Simulation summary

TiW3C4 in R3m, No. 160 by the RPA on formation and cohesion (on r2SCAN's orbitals) (remark: from hcp Ti) → E_f (RPA) -0.38 eV per atom
YScSb in P4/nmm, No. 129 by the RPA on formation and cohesion (on r2SCAN's orbitals) → E_f (RPA) -1.00 eV per atom, cohesive energy E_coh from ACFDT-RPA 4.64 eV per atom
cubic BaNbO3 by the RPA on formation and cohesion (on r2SCAN's orbitals) → E_f (RPA) -3.06 eV per atom, cohesive energy E_coh from ACFDT-RPA 6.29 eV per atom
Nb in Pm-3n by the RPA on formation and cohesion (on r2SCAN's orbitals) → E_f (RPA) 0.08 eV per atom, cohesive energy E_coh from ACFDT-RPA 6.88 eV per atom; vs experimental value: Nb (Im-3m): cohesive energy = 7.47 eV per atom (sublimation energy)
Ca2CoSi in P4/nmm, No. 129 by the RPA on formation and cohesion (on r2SCAN's orbitals) (remark: from ferromagnetic hcp Co) → E_f (RPA) -0.31 eV per atom
TaNbC2 in I41/amd, No. 141 by the RPA on formation and cohesion (on r2SCAN's orbitals) → E_f (RPA) -0.70 eV per atom, cohesive energy E_coh from ACFDT-RPA 8.01 eV per atom
Hg2GaSn in I-42d, No. 122 by the RPA on formation and cohesion (on r2SCAN's orbitals) (remark: from white Sn) → E_f (RPA) 0.08 eV per atom
Th3PaC4 in P4/mmm by the RPA on formation and cohesion (on r2SCAN's orbitals) → E_f (RPA) -0.49 eV per atom
La2IrSi3 in Fmmm, No. 69 by the RPA on formation and cohesion (on r2SCAN's orbitals) → E_f (RPA) -0.88 eV per atom
Hf6Pd8Al3Sn3 in P-4m2 by the RPA on formation and cohesion (on r2SCAN's orbitals) (remark: from white Sn) → E_f (RPA) -0.77 eV per atom
spinel Si3N4 by the RPA on formation and cohesion (on r2SCAN's orbitals) → E_f (RPA) -1.07 eV per atom, cohesive energy E_coh from ACFDT-RPA 5.71 eV per atom; vs experimental value: formation enthalpy = -776 kJ/mol (powder, oxide melt drop solution calorimetry); Si3N4 (hexagonal): cohesive energy = 5.93 eV per atom (atomization energy from thermochemical data at 298 K)
LaRuGe in P4/nmm, No. 129 by the RPA on formation and cohesion (on r2SCAN's orbitals) → E_f (RPA) -0.66 eV per atom
Cr2GaN in P63/mmc, No. 194 by the RPA on formation and cohesion (on r2SCAN's orbitals) → E_f (RPA) -0.37 eV per atom, cohesive energy E_coh from ACFDT-RPA 4.06 eV per atom
KTiW3Si8N16 in P-6m2, No. 187 by the RPA on formation and cohesion (on r2SCAN's orbitals) (remark: from hcp Ti) → E_f (RPA) -1.04 eV per atom
B2 ScAl in Pm-3m, No. 221 by the RPA on formation and cohesion (on r2SCAN's orbitals) → E_f (RPA) -0.46 eV per atom, cohesive energy E_coh from ACFDT-RPA 4.04 eV per atom
Sc5Ta2N8 in C2/m by the RPA on formation and cohesion (on r2SCAN's orbitals) → E_f (RPA) -1.74 eV per atom, cohesive energy E_coh from ACFDT-RPA 6.68 eV per atom
SrBe4O5 in C2, No. 5 by the RPA on formation and cohesion (on r2SCAN's orbitals) → E_f (RPA) -3.04 eV per atom, cohesive energy E_coh from ACFDT-RPA 5.69 eV per atom
W2Os5SiB2 in P4/mbm, No. 127 by the RPA on formation and cohesion (on r2SCAN's orbitals) → E_f (RPA) -0.22 eV per atom, cohesive energy E_coh from ACFDT-RPA 7.81 eV per atom
BaPtSi in P213, No. 198 by the RPA on formation and cohesion (on r2SCAN's orbitals) → E_f (RPA) -0.97 eV per atom, cohesive energy E_coh from ACFDT-RPA 4.91 eV per atom
CaCuGa in Pnma, No. 62 by the RPA on formation and cohesion (on r2SCAN's orbitals) → E_f (RPA) -0.33 eV per atom, cohesive energy E_coh from ACFDT-RPA 2.84 eV per atom
Ca2MgCdAs2Te in R3m, No. 160 by the RPA on formation and cohesion (on r2SCAN's orbitals) → E_f (RPA) -1.17 eV per atom, cohesive energy E_coh from ACFDT-RPA 3.08 eV per atom
AlNb4N5 in P63/mmc by the RPA on formation and cohesion (on r2SCAN's orbitals) → E_f (RPA) -1.28 eV per atom, cohesive energy E_coh from ACFDT-RPA 6.77 eV per atom
Ta3N5 in Cmcm by the RPA on formation and cohesion (on r2SCAN's orbitals) → E_f (RPA) -1.06 eV per atom, cohesive energy E_coh from ACFDT-RPA 7.07 eV per atom; vs experimental value: formation enthalpy = -849.8 kJ/mol, or -1.101 eV/atom (powder, high-temperature oxide melt drop solution calorimetry)